PBEsol+DMFT run on Co₂PdNi (I4̄m2, #119), neutral palladium vacancy (V_Pd), 32 atoms/cell finished: highest long-lived on-site d-electron moment in the paramagnetic (PM) phase = 1.711 μB, maximum short-time (τ = 0) d-shell moment = 1.910 μB
LDA run on Ga5AlP2As4 (Pmm2), neutral P vacancy (site 1 of 2), 24-atom cell finished: calculated energy gap between occupied and unoccupied states = 0.000 eV
PBEsol run on GeTe₂(110) (I4̄2d, #122), t_film = 8.2 Å finished: avg. NN distance r_NN = 2.694 Å, slab thickness between the outermost nuclei = 6.358 Å, closest atom–atom distance = 2.671 Å
TASK run on NbCo (Pnma, #62) finished: calculated VBM–CBM gap = 0.00 eV
LDA run on Pb4O2SBr2 (C2/m), (010) surface, 6.1 Å film (remark: doubtful: it includes the strain energy of another functional's geometry) finished: E_surf = 0.61 J/m2
BEEF-vdW run on In₂Ga₃P₃S₃ (Pm, #6), neutral gallium vacancy (V_Ga) (next to 4 P), vs. pure elements, 33 atoms/cell (remark: doubtful: it includes the strain energy of another functional's geometry) finished: defect formation energy = 4.14 eV
HSE06 run on MgZr₂N(112̄0) (R3m, #160), t_film = 8.2 Å (remark: doubtful: it includes the strain energy of another functional's geometry) finished: E_surf = 1.71 J/m2
r2SCAN run on MgLaAgIn (F-43m), (110) surface, 5.1 Å film finished: E_vac − E_F = 3.27 eV
PBEsol run on W₂Mo₃S₂Se₈, tantalum incorporated on the tungsten sublattice (Ta_W) (next to 6 Se) in a sheet, 25% Ta-doped finished: E_vac − E_F = 5.41 eV
HSE06 run on CdHg4Se4Te (I-4m2), (100) surface, 6.6 Å film finished: calculated minimum direct energy gap = 1.196 eV
PBEsol run on Ru₃CoAl₄ (Fmmm, #69) finished: D(E) averaged from about 0.4 eV below to about 0.4 eV above E_F = 0.700 states/eV per atom
MS2 run on Mg₅S₃Te₂ (Immm, #71) (remark: doubtful) finished: average electron effective mass = 0.28 m0
LDA run on V2MoRu3 (P4/mmm), (110) surface, 8.2 Å film finished: E_vac − E_F = 4.58 eV
LDA run on L12 Fe₃Ge finished: D(E) averaged from about 0.4 eV below to about 0.4 eV above E_F = 1.117 states/eV per atom, spin polarization near the Fermi level = -56.20 %, largest atomic spin magnetic moment = 2.096 μB; vs measured: ordered moment = 2.2 μB (for Fe, magnetization and Mossbauer spectroscopy)
MGGAC run on Ti2VC3 (I4/mmm), (100) surface, 6.0 Å film finished: D(E) averaged from about 0.2 eV below to about 0.2 eV above E_F = 0.523 states/eV per atom
PBEsol run on Ta₇Mo, (100) film, parent-cubic {110} orientation, thickness of about 9 Å, with replacement of the outermost molybdenum by tungsten finished: E_vac − E_F = 4.83 eV
r²SCAN+SOC run on LaPd2SbP (P4/nmm), (100) surface, 6.7 Å film finished: E_vac − E_F = 4.07 eV
r2SCAN run on Sc4Ru2ZnGa (R-3m), (11-20) surface, 9.1 Å film finished: avg. NN distance r_NN = 2.721 Å, slab thickness between the outermost nuclei = 7.045 Å, closest atom–atom distance = 2.599 Å
r²SCANh run on thortveitite-type Ca₂As₂O₇ (C2/m, #12) finished: calculated maximum bandgap in the neighbourhood of the Fermi energy = 5.446 eV, calculated energy gap between occupied and unoccupied states = 5.446 eV
r²SCAN+rVV10 run on TaMnCo₂ (Fm3̄m, #225), molybdenum incorporated on the manganese sublattice (Mo_Mn), 1 in every 8 substituted finished: substitution energy E_sub = 1.18 eV
r²SCAN+rVV10 run on Ta₃Mo₈(100) (C2/m, #12), t_film = 11.3 Å finished: E_vac − E_F = 3.76 eV
OFR2 run on A15 V₃Ge finished: D(E) averaged from about 0.4 eV below to about 0.4 eV above E_F = 1.246 states/eV per atom
SevenNet-l3i5 (machine-learned potential) run on Hg₂ZnSe₃ (P3m1, #156), neutral selenium vacancy (V_Se) (next to 3 Hg and 1 Zn), vs. pure elements, 24 atoms/cell finished: defect formation energy = 1.61 eV
SevenNet-0 (machine-learned potential) run on MgZr₃Pt₂PdIn₂ (Amm2, #38) finished: modulus of rigidity (Hill average) = 21.57 GPa, Young's modulus E in the Hill approximation = 61.02 GPa, Poisson's ratio ν_H in the Hill approximation = 0.415, longitudinal sound velocity v_l (polycrystalline) = 3.925 km/s, v_t (polycrystal) = 1.497 km/s, θ_D^el = 187.4 K